Within DFT-PBEsol, tetragonal LaTi2SnC [No. 123] is found to have a magnetic moment of 0.17 μ_B/atom. monoclinic MnCdCl2 [No. 12] was studied in SOGGA, where its magnetic moment equals 0.00 μ_B/atom. Within optB86b-vdW, orthorhombic MnNi5 [No. 65] (+2.25% shear strain between [100] and [010]) is found to have a magnetic moment of 1.01 μ_B/atom. tetragonal Co2AuCu [No. 123] was studied in DFT-PBEsol, where its magnetic moment equals 0.87 μ_B/atom. Within DFT-PBEsol, Sc2Co2MnCuGe4 [C222] is found to have a magnetic moment of 0.24 μ_B/atom. Within r2SCAN+SOC, cubic dicobalt silicide (Co2Si) [No. 225] is found to have a magnetic moment of 0.30 μ_B/atom. Ti3ZnAl3Si2 [P-62m] (on the lattice of Sc3ZnAl3Si2) was studied in DFT-r2SCAN, where its magnetic moment equals 0.14 μ_B/atom. Within PBEsol+SOC, tetragonal TaVMn4Ga2 [No. 139] (remark: doubtful) is found to have a magnetic moment of 0.59 μ_B/atom. D03 Fe3Ge (-2.4% uniaxial strain along [111]) was studied in r2SCAN+rVV10, where its magnetic moment equals 1.76 μ_B/atom. When unstrained Fe3Ge (Fm-3m) is measured, the saturation moment per atom is 1.323 μB (saturation magnetisation). hexagonal Ti4Cd3 [No. 191] was studied in DFT-PBEsol, where its magnetic moment equals 0.12 μ_B/atom. Within mBEEF, cubic CoPdNi4 [No. 216] (remark: doubtful) is found to have a magnetic moment of 0.84 μ_B/atom. Within DFT (LDA), trigonal HfTi3Zn2 [No. 164] (remark: doubtful) is found to have a magnetic moment of 0.00 μ_B/atom. PdNi2Ga [P4/mmm] was studied in DFT-HSE06 (remark: doubtful: it relaxed to a cell whose proportions differ from the given one's by over 8%), where its magnetic moment equals 0.32 μ_B/atom. orthorhombic CuFe [No. 65] was studied in DFT-PBEsol, where its magnetic moment equals 1.25 μ_B/atom. In experiments on CuFe (alloy, Fm-3m), the saturation moment per atom is 1.162 μB (0 K, saturation magnetization). orthorhombic Na2V2Br5Cl [No. 38] was studied in r2SCAN+rVV10 (remark: not the ground state), where its magnetic moment equals 0.60 μ_B/atom. Within DFT-PBEsol, monoclinic SrTiF5 [No. 15] (at 6 GPa) is found to have a magnetic moment of 0.14 μ_B/atom. Within DFT (LDA), cubic Na2LiMoF6 [No. 225] is found to have a magnetic moment of 0.30 μ_B/atom. rhombohedral La2FeNiO6 [No. 148] was studied in rVV10, where its magnetic moment equals 0.40 μ_B/atom. trigonal Sn2MoS2Se4 [No. 164] was studied in DFT-r2SCAN, where its magnetic moment equals 0.22 μ_B/atom. Within HLE17, L12 MnPt3 (+0.8% biaxial strain in the (110) plane) is found to have a magnetic moment of 1.24 μ_B/atom. In experiments on unstrained MnPt3 (Cu3Au type, Pm-3m), the saturation moment per atom is 1.01 μB (0 K, ordered state). Within PBE0, Al2CrN3 [C2/m] is found to have a magnetic moment of 0.00 μ_B/atom. Fe7Al2 [P-3m1] (at 6 GPa) was studied in DFT-r2SCAN, where its magnetic moment equals 1.87 μ_B/atom. tetragonal Pd2Ni [No. 139] (+3% uniaxial strain along [001]) was studied in DFT-PBEsol, where its magnetic moment equals 0.46 μ_B/atom. Within DFT-r2SCAN, MoPt2Co [P4/mmm] is found to have a magnetic moment of 0.61 μ_B/atom.